Formula & Symmetry & Theory & Result & observed \\
\hline
defect stannite HgIn$_{2}$Te$_{4}$ & - & DFT-HSE06 & unit cell dimension a 6.253 Å; unit cell dimension c 12.837 Å & a = 6.186, c = 12.37 Å (defect stannite) \\
Cs$_{3}$As & P6$_{3}$cm & DFT-PBE & unit cell dimension a 11.065 Å; unit cell dimension c 11.408 Å & a = 10.783, c = 11.147 Å (single crystal, 293 K, single-crystal X-ray diffraction) \\
arcanite (K$_{2}$SO$_{4}$) & - & r2SCAN+rVV10 & unit cell dimension a 7.399 Å; lattice parameter b 5.678 Å; unit cell dimension c 9.939 Å & a = 7.423, b = 5.722, c = 10 Å (50 K, diffraction, on the paper's own axes) \\
RbAuI$_{3}$ & C2/m & DFT-PBEsol & unit cell dimension a 13.340 Å; unit cell dimension c 8.437 Å; lattice angle β 118.45 degrees & a = 13.447, b = 7.873, c = 8.767 Å (single crystal, 200 K, single-crystal X-ray diffraction, on the paper's own axes) \\
pyrite-type ZnS$_{2}$ & - & r2SCANh & unit cell dimension a 5.947 Å & a = 5.954 Å (pyrite, synthesized under high pressure) \\
CdSiO$_{3}$ & P2$_{1}$/c & PBE0 & unit cell dimension a 6.987 Å; lattice parameter b 7.284 Å; unit cell dimension c 15.148 Å; lattice angle β 95.08 degrees & a = 6.946, b = 7.256, c = 15.07 Å (on the paper's own axes) \\
NaCl-type BaO & - & BLYP & unit cell dimension a 5.650 Å & a = 5.539 Å \\
K2Mn(SO4)2·2H2O & P-1 & LAK & unit cell dimension a 6.489 Å; lattice parameter b 7.244 Å; unit cell dimension c 10.697 Å; α 72.61 degrees; lattice angle β 74.15 degrees; γ 70.24 degrees & - \\
Li$_{2}$ZnGe & F$\bar{4}$3m & HSE06+D3 & unit cell dimension a 5.951 Å & a = 6.123 Å (cubic, single crystal, 298 K, single-crystal X-ray diffraction) \\
KTP-type TlTiO(PO$_{4}$) & - & DFT (LDA) & unit cell dimension a 12.765 Å; lattice parameter b 6.394 Å; unit cell dimension c 10.476 Å & a = 12.906, b = 6.468, c = 10.519 Å (293 K, diffraction, on the paper's own axes) \\
Cs3Bi2I6Cl3 & P-3m1 & DFT (LDA) & unit cell dimension a 8.029 Å; unit cell dimension c 9.695 Å & a = 8.244, c = 10.034 Å (trigonal layered <111> halide perovskite, 300 K, synchrotron powder XRD refinement) \\
C40 CrSi$_{2}$ & - & r2SCAN-L & unit cell dimension a 4.380 Å; unit cell dimension c 6.329 Å & a = 4.442 Å (hexagonal) \\
Sr(NO3)2 & Pa-3 & DFT-PBE & unit cell dimension a 7.924 Å & a = 7.781 Å (diffraction) \\
FeB-type YNi & - & MS2 & unit cell dimension a 7.159 Å; lattice parameter b 4.057 Å; unit cell dimension c 5.464 Å & a = 7.12 Å (single crystal, single-crystal rotation and Weissenberg X-ray photographs, on the paper's own axes) \\
chalcopyrite AgAlS2 & I-42d & HSEsol & unit cell dimension a 5.658 Å; unit cell dimension c 10.354 Å & a = 5.707, c = 10.28 Å (chalcopyrite, 298 K) \\
Os$_{2}$Si$_{3}$ & Pbcn & optB86b-vdW & unit cell dimension a 11.209 Å; lattice parameter b 9.006 Å; unit cell dimension c 5.612 Å & a = 11.094, b = 8.927, c = 5.551 Å (diffraction, on the paper's own axes) \\
Pb$_{2}$V$_{2}$O$_{5}$(SeO$_{3}$)$_{2}$ & P$\bar{1}$ & r2SCAN+rVV10 & unit cell dimension a 6.799 Å; lattice parameter b 7.141 Å; unit cell dimension c 9.776 Å; α 96.47 degrees; lattice angle β 93.35 degrees; γ 95.53 degrees & - \\
rubidium-intercalated graphite (RbC$_{8}$) & - & r2SCAN+rVV10 & unit cell dimension a 4.946 Å; lattice parameter b 8.568 Å; unit cell dimension c 22.360 Å & a = 4.926, b = 8.532, c = 22.471 Å (X-ray diffraction, on the paper's own axes) \\
Ba$_{3}$InS$_{4}$Cl & I4/mcm & RPBE & unit cell dimension a 8.614 Å; unit cell dimension c 14.714 Å & a = 8.361, c = 14.381 Å (296 K, diffraction) \\
C54 TiSi2 & Fddd & RPBE & unit cell dimension a 4.837 Å; lattice parameter b 8.325 Å; unit cell dimension c 8.606 Å & a = 4.8, b = 8.27, c = 8.55 Å (quoted from Rosenkranz and Frommeyer, on the paper's own axes) \\
cubic Rb$_{2}$S & - & r2SCANh & unit cell dimension a 7.761 Å & a = 7.65 Å (antifluorite) \\
C14 Laves phase NbFe$_{2}$ & - & PBE0 & unit cell dimension a 4.961 Å; unit cell dimension c 8.056 Å & a = 4.83, c = 7.88 Å (C14 (MgZn2 type)) \\
LiSrAl$_{3}$N$_{4}$ & P$\bar{1}$ & LAK & unit cell dimension a 5.863 Å; lattice parameter b 7.500 Å; unit cell dimension c 9.948 Å; α 83.73 degrees; lattice angle β 76.86 degrees; γ 79.62 degrees & - \\
fcc Ir & - & MS2 & unit cell dimension a 3.820 Å & a = 3.839 Å \\